Relaxed structures from a DFT study of I on S's site in CdS (F-43m)

They can include metastable forms and reference structures, such as a clean host or a free molecule. Learned potentials proposed many of the starting structures, and made any amorphous part.

A periodic cell (Cd27IS26, charge +1), relaxed in r2SCAN:
54
Lattice="-8.8163 0 8.8163 0 8.8163 8.8163 -8.8163 8.8163 0" pbc="T T T"
Cd -5.875 2.945 2.939
Cd -2.938 5.882 2.943
Cd -0.227 3.177 3.169
Cd -5.657 8.604 3.155
S -4.404 4.405 4.409
S -7.371 7.319 4.434
S -10.306 10.256 4.435
Cd -2.936 2.948 5.878
Cd -11.753 5.886 5.877
Cd -5.871 5.881 5.875
Cd -0.003 5.882 5.878
Cd -8.806 8.829 5.91
Cd -2.938 8.81 5.876
Cd -5.882 11.753 5.914
S -7.377 4.432 7.318
S -10.285 7.345 7.342
S -4.405 7.339 7.346
S -13.196 10.256 7.321
S -10.283 13.221 7.346
S -7.342 10.281 7.36
Cd -5.647 3.174 8.586
Cd -0.213 8.606 8.599
Cd -8.81 5.92 8.819
Cd -2.935 5.88 8.81
Cd -11.719 8.829 8.82
Cd -5.872 8.815 8.814
Cd -8.816 11.761 8.813
Cd -2.973 11.755 8.82
Cd -5.881 14.669 8.82
S -10.31 4.432 10.253
S -13.195 7.319 10.257
S -7.345 7.353 10.286
I -16.16 10.281 10.286
S -10.271 10.281 10.285
S -4.415 10.281 10.285
S -13.193 13.247 10.317
S -7.343 13.211 10.284
S -10.306 16.132 10.313
Cd -5.88 5.918 11.749
Cd -2.965 8.827 11.747
Cd -11.718 11.752 11.747
Cd -8.806 14.666 11.748
Cd -8.819 8.816 11.755
S -10.283 7.34 13.226
S -7.346 10.28 13.212
S -10.287 13.227 13.226
S -13.217 16.159 13.226
S -13.194 10.313 13.253
S -16.127 13.249 13.254
Cd -5.879 8.827 14.658
Cd -8.81 11.754 14.655
S -10.311 10.313 16.133
S -16.132 16.135 16.137
S -13.219 13.227 16.159

A periodic cell (Cd27IS26, charge +1), relaxed in r2SCAN:
54
Lattice="-8.8163 0 8.8163 0 8.8163 8.8163 -8.8163 8.8163 0" pbc="T T T"
Cd -5.835 2.925 2.93
Cd -8.742 5.848 2.914
Cd -5.573 8.593 3.09
Cd -0.233 3.184 3.201
S -4.369 4.386 4.403
S -7.299 7.326 4.382
S -10.288 10.238 4.446
Cd -11.704 5.861 5.857
Cd -5.836 5.883 5.853
Cd -8.738 8.81 5.862
Cd -11.744 11.747 5.896
S -7.333 4.423 7.296
S -10.218 7.32 7.304
S -4.363 7.315 7.341
S -13.177 10.229 7.333
S -7.296 10.26 7.342
S -10.258 13.203 7.35
Cd -5.635 3.154 8.597
Cd -0.212 8.578 8.593
Cd -8.773 5.892 8.81
Cd -11.647 8.806 8.773
Cd -5.833 8.796 8.804
Cd -8.771 11.742 8.796
Cd -2.933 11.736 8.812
Cd -11.732 14.67 8.822
S -10.278 4.414 10.245
S -13.135 7.288 10.205
S -7.308 7.331 10.276
I -16.175 10.281 10.285
S -10.228 10.26 10.267
S -4.376 10.26 10.277
S -13.171 13.22 10.327
S -7.295 13.189 10.265
S -10.281 16.11 10.322
Cd -8.781 8.798 11.745
Cd -11.659 11.747 11.738
Cd -11.725 5.867 11.753
Cd -5.854 5.898 11.753
Cd -11.754 17.626 11.752
S -10.249 7.319 13.218
S -13.147 10.295 13.223
S -7.307 10.259 13.203
S -10.222 13.214 13.207
S -13.189 16.137 13.23
S -16.104 13.232 13.26
Cd -11.727 8.791 14.679
Cd -5.853 8.806 14.66
Cd -14.656 11.723 14.696
Cd -8.77 11.733 14.653
Cd -17.609 14.691 14.708
S -10.281 10.292 16.121
S -13.171 13.193 16.129
S -16.104 16.122 16.149
Cd -14.654 14.632 17.602

A periodic cell (Cd64IS63, charge +1), relaxed in r2SCAN:
128
Lattice="-11.755 0 11.755 0 11.755 11.755 -11.755 11.755 0" pbc="T T T"
Cd -5.891 2.946 2.948
Cd -8.812 5.869 2.942
Cd -5.848 8.785 2.945
Cd -2.983 5.918 2.953
Cd -8.56 11.53 3.143
Cd -0.268 3.201 3.202
S -4.415 4.411 4.415
S -7.348 7.348 4.406
S -10.29 10.261 4.428
S -13.278 13.21 4.461
Cd -8.816 2.945 5.871
Cd -2.991 2.955 5.93
Cd -5.883 5.885 5.883
Cd -0.021 5.921 5.929
Cd -14.689 8.82 5.875
Cd -8.806 8.796 5.901
Cd -2.949 8.817 5.883
Cd -5.85 11.746 5.909
Cd -11.739 11.765 5.894
Cd -8.818 14.689 5.903
S -7.352 4.411 7.349
S -10.305 7.355 7.339
S -13.216 10.289 7.337
S -7.347 10.285 7.35
S -4.415 7.347 7.352
S -16.178 13.205 7.362
S -10.283 13.224 7.355
S -13.236 16.166 7.36
Cd -5.861 2.955 8.797
Cd -14.694 5.881 8.811
Cd -8.811 5.922 8.779
Cd -2.952 5.884 8.826
Cd -11.759 8.83 8.819
Cd -5.881 8.817 8.82
Cd -0.022 8.79 8.796
Cd -2.981 11.746 8.784
Cd -14.676 11.756 8.812
Cd -8.814 11.753 8.827
Cd -11.759 14.699 8.822
Cd -5.888 14.699 8.823
Cd -8.815 17.621 8.819
S -10.311 4.452 10.244
S -13.225 7.349 10.278
S -7.351 7.348 10.289
S -16.151 10.281 10.271
S -10.287 10.286 10.289
S -4.413 10.283 10.29
S -19.077 13.205 10.258
S -13.221 13.223 10.286
S -7.349 13.224 10.289
S -16.172 16.166 10.295
S -10.286 16.159 10.287
S -13.234 19.102 10.296
Cd -8.59 3.186 11.527
Cd -0.256 11.522 11.526
Cd -14.685 8.823 11.749
Cd -17.583 11.762 11.74
Cd -14.681 14.702 11.747
Cd -11.76 17.624 11.75
Cd -5.887 17.625 11.749
Cd -8.82 20.533 11.747
Cd -11.756 5.915 11.759
Cd -5.856 5.914 11.757
Cd -8.817 8.827 11.755
Cd -2.984 8.783 11.757
Cd -11.755 11.758 11.759
Cd -5.891 11.752 11.755
Cd -8.821 14.692 11.758
Cd -2.979 14.694 11.761
S -13.273 4.453 13.204
S -16.166 7.347 13.199
S -10.291 7.356 13.229
S -19.053 10.242 13.182
S -13.225 10.284 13.225
S -7.352 10.286 13.229
I -22.063 13.236 13.237
S -16.148 13.223 13.221
S -10.288 13.223 13.226
S -4.423 13.225 13.228
S -13.222 16.162 13.226
S -7.348 16.16 13.224
S -10.283 19.09 13.221
S -19.073 16.204 13.258
S -16.173 19.101 13.258
S -13.274 22.003 13.255
Cd -8.831 5.916 14.704
Cd -11.765 8.826 14.704
Cd -5.893 8.829 14.708
Cd -14.687 11.75 14.699
Cd -8.823 11.759 14.695
Cd -2.982 11.766 14.701
Cd -17.587 14.699 14.685
Cd -11.754 14.692 14.693
Cd -14.68 17.632 14.699
Cd -11.741 20.547 14.685
S -13.233 7.347 16.17
S -16.167 10.282 16.163
S -10.289 10.285 16.166
S -19.056 13.249 16.194
S -13.225 13.221 16.163
S -7.352 13.223 16.166
S -22.031 16.207 16.218
S -16.155 16.168 16.166
S -10.286 16.161 16.161
S -19.107 19.105 16.176
S -13.218 19.107 16.16
S -16.172 22.041 16.175
Cd -8.821 8.827 17.635
Cd -11.765 11.75 17.627
Cd -5.893 11.756 17.634
Cd -14.686 14.697 17.627
Cd -17.629 17.637 17.634
Cd -11.757 17.63 17.622
S -13.233 10.283 19.105
S -16.167 13.245 19.1
S -10.289 13.222 19.094
S -19.099 16.163 19.099
S -13.224 16.166 19.097
S -22.028 19.106 19.116
S -16.157 19.103 19.096
S -19.106 22.039 19.11
Cd -8.829 11.759 20.547
Cd -11.754 14.692 20.538
Cd -17.627 20.569 20.564
S -13.271 13.248 22.001
S -16.165 16.166 22.034
S -19.097 19.096 22.03
S -22.032 22.006 22.014

A periodic cell (Cd27IS26, charge +1), relaxed in HSE06:
54
Lattice="-8.8163 0 8.8163 0 8.8163 8.8163 -8.8163 8.8163 0" pbc="T T T"
Cd -5.875 2.945 2.939
Cd -2.938 5.882 2.943
Cd -0.227 3.177 3.169
Cd -5.657 8.604 3.155
S -4.404 4.405 4.409
S -7.371 7.319 4.434
S -10.306 10.256 4.435
Cd -2.936 2.948 5.878
Cd -11.753 5.886 5.877
Cd -5.871 5.881 5.875
Cd -0.003 5.882 5.878
Cd -8.806 8.829 5.91
Cd -2.938 8.81 5.876
Cd -5.882 11.753 5.914
S -7.377 4.432 7.318
S -10.285 7.345 7.342
S -4.405 7.339 7.346
S -13.196 10.256 7.321
S -10.283 13.221 7.346
S -7.342 10.281 7.36
Cd -5.647 3.174 8.586
Cd -0.213 8.606 8.599
Cd -8.81 5.92 8.819
Cd -2.935 5.88 8.81
Cd -11.719 8.829 8.82
Cd -5.872 8.815 8.814
Cd -8.816 11.761 8.813
Cd -2.973 11.755 8.82
Cd -5.881 14.669 8.82
S -10.31 4.432 10.253
S -13.195 7.319 10.257
S -7.345 7.353 10.286
I -16.16 10.281 10.286
S -10.271 10.281 10.285
S -4.415 10.281 10.285
S -13.193 13.247 10.317
S -7.343 13.211 10.284
S -10.306 16.132 10.313
Cd -5.88 5.918 11.749
Cd -2.965 8.827 11.747
Cd -11.718 11.752 11.747
Cd -8.806 14.666 11.748
Cd -8.819 8.816 11.755
S -10.283 7.34 13.226
S -7.346 10.28 13.212
S -10.287 13.227 13.226
S -13.217 16.159 13.226
S -13.194 10.313 13.253
S -16.127 13.249 13.254
Cd -5.879 8.827 14.658
Cd -8.81 11.754 14.655
S -10.311 10.313 16.133
S -16.132 16.135 16.137
S -13.219 13.227 16.159

A periodic cell (Cd27IS26, net moment 1 μB), relaxed in HSE06:
54
Lattice="-8.8163 0 8.8163 0 8.8163 8.8163 -8.8163 8.8163 0" pbc="T T T"
Cd -5.875 2.945 2.939
Cd -2.938 5.882 2.943
Cd -0.227 3.177 3.169
Cd -5.657 8.604 3.155
S -4.404 4.405 4.409
S -7.371 7.319 4.434
S -10.306 10.256 4.435
Cd -2.936 2.948 5.878
Cd -11.753 5.886 5.877
Cd -5.871 5.881 5.875
Cd -0.003 5.882 5.878
Cd -8.806 8.829 5.91
Cd -2.938 8.81 5.876
Cd -5.882 11.753 5.914
S -7.377 4.432 7.318
S -10.285 7.345 7.342
S -4.405 7.339 7.346
S -13.196 10.256 7.321
S -10.283 13.221 7.346
S -7.342 10.281 7.36
Cd -5.647 3.174 8.586
Cd -0.213 8.606 8.599
Cd -8.81 5.92 8.819
Cd -2.935 5.88 8.81
Cd -11.719 8.829 8.82
Cd -5.872 8.815 8.814
Cd -8.816 11.761 8.813
Cd -2.973 11.755 8.82
Cd -5.881 14.669 8.82
S -10.31 4.432 10.253
S -13.195 7.319 10.257
S -7.345 7.353 10.286
I -16.16 10.281 10.286
S -10.271 10.281 10.285
S -4.415 10.281 10.285
S -13.193 13.247 10.317
S -7.343 13.211 10.284
S -10.306 16.132 10.313
Cd -5.88 5.918 11.749
Cd -2.965 8.827 11.747
Cd -11.718 11.752 11.747
Cd -8.806 14.666 11.748
Cd -8.819 8.816 11.755
S -10.283 7.34 13.226
S -7.346 10.28 13.212
S -10.287 13.227 13.226
S -13.217 16.159 13.226
S -13.194 10.313 13.253
S -16.127 13.249 13.254
Cd -5.879 8.827 14.658
Cd -8.81 11.754 14.655
S -10.311 10.313 16.133
S -16.132 16.135 16.137
S -13.219 13.227 16.159

A periodic cell (Cd27IS26, charge +1), relaxed in DD-RSH-CAM:
54
Lattice="-8.8163 0 8.8163 0 8.8163 8.8163 -8.8163 8.8163 0" pbc="T T T"
Cd -5.875 2.945 2.939
Cd -2.938 5.882 2.943
Cd -0.227 3.177 3.169
Cd -5.657 8.604 3.155
S -4.404 4.405 4.409
S -7.371 7.319 4.434
S -10.306 10.256 4.435
Cd -2.936 2.948 5.878
Cd -11.753 5.886 5.877
Cd -5.871 5.881 5.875
Cd -0.003 5.882 5.878
Cd -8.806 8.829 5.91
Cd -2.938 8.81 5.876
Cd -5.882 11.753 5.914
S -7.377 4.432 7.318
S -10.285 7.345 7.342
S -4.405 7.339 7.346
S -13.196 10.256 7.321
S -10.283 13.221 7.346
S -7.342 10.281 7.36
Cd -5.647 3.174 8.586
Cd -0.213 8.606 8.599
Cd -8.81 5.92 8.819
Cd -2.935 5.88 8.81
Cd -11.719 8.829 8.82
Cd -5.872 8.815 8.814
Cd -8.816 11.761 8.813
Cd -2.973 11.755 8.82
Cd -5.881 14.669 8.82
S -10.31 4.432 10.253
S -13.195 7.319 10.257
S -7.345 7.353 10.286
I -16.16 10.281 10.286
S -10.271 10.281 10.285
S -4.415 10.281 10.285
S -13.193 13.247 10.317
S -7.343 13.211 10.284
S -10.306 16.132 10.313
Cd -5.88 5.918 11.749
Cd -2.965 8.827 11.747
Cd -11.718 11.752 11.747
Cd -8.806 14.666 11.748
Cd -8.819 8.816 11.755
S -10.283 7.34 13.226
S -7.346 10.28 13.212
S -10.287 13.227 13.226
S -13.217 16.159 13.226
S -13.194 10.313 13.253
S -16.127 13.249 13.254
Cd -5.879 8.827 14.658
Cd -8.81 11.754 14.655
S -10.311 10.313 16.133
S -16.132 16.135 16.137
S -13.219 13.227 16.159

A periodic cell (Cd27IS26, net moment 1 μB), relaxed in DD-RSH-CAM:
54
Lattice="-8.8163 0 8.8163 0 8.8163 8.8163 -8.8163 8.8163 0" pbc="T T T"
Cd -5.875 2.945 2.939
Cd -2.938 5.882 2.943
Cd -0.227 3.177 3.169
Cd -5.657 8.604 3.155
S -4.404 4.405 4.409
S -7.371 7.319 4.434
S -10.306 10.256 4.435
Cd -2.936 2.948 5.878
Cd -11.753 5.886 5.877
Cd -5.871 5.881 5.875
Cd -0.003 5.882 5.878
Cd -8.806 8.829 5.91
Cd -2.938 8.81 5.876
Cd -5.882 11.753 5.914
S -7.377 4.432 7.318
S -10.285 7.345 7.342
S -4.405 7.339 7.346
S -13.196 10.256 7.321
S -10.283 13.221 7.346
S -7.342 10.281 7.36
Cd -5.647 3.174 8.586
Cd -0.213 8.606 8.599
Cd -8.81 5.92 8.819
Cd -2.935 5.88 8.81
Cd -11.719 8.829 8.82
Cd -5.872 8.815 8.814
Cd -8.816 11.761 8.813
Cd -2.973 11.755 8.82
Cd -5.881 14.669 8.82
S -10.31 4.432 10.253
S -13.195 7.319 10.257
S -7.345 7.353 10.286
I -16.16 10.281 10.286
S -10.271 10.281 10.285
S -4.415 10.281 10.285
S -13.193 13.247 10.317
S -7.343 13.211 10.284
S -10.306 16.132 10.313
Cd -5.88 5.918 11.749
Cd -2.965 8.827 11.747
Cd -11.718 11.752 11.747
Cd -8.806 14.666 11.748
Cd -8.819 8.816 11.755
S -10.283 7.34 13.226
S -7.346 10.28 13.212
S -10.287 13.227 13.226
S -13.217 16.159 13.226
S -13.194 10.313 13.253
S -16.127 13.249 13.254
Cd -5.879 8.827 14.658
Cd -8.81 11.754 14.655
S -10.311 10.313 16.133
S -16.132 16.135 16.137
S -13.219 13.227 16.159
